Cu5Co9 in No. 38 (+3.6% biaxial strain in the (001) plane) was studied in SevenNet-0 (machine-learned potential), where its mean atomic volume equals 12 Å³/atom.

Within SevenNet-l3i5 (machine-learned potential), Co7Ru in No. 187 is found to have a mean atomic volume of 11 Å³/atom.

Within rVV10, C18H4Cl4As4S4 in No. 2 is found to have a mean atomic volume of 16 Å³/atom.

As measured, unstrained Cr2Ti (P63/mmc) has a volume of 14.05 Å³/atom (diffraction). Within PET-OMAD-S (machine-learned potential), Cr2Ti in No. 227 (+1.2% uniaxial strain along [111]) is found to have a mean atomic volume of 13 Å³/atom.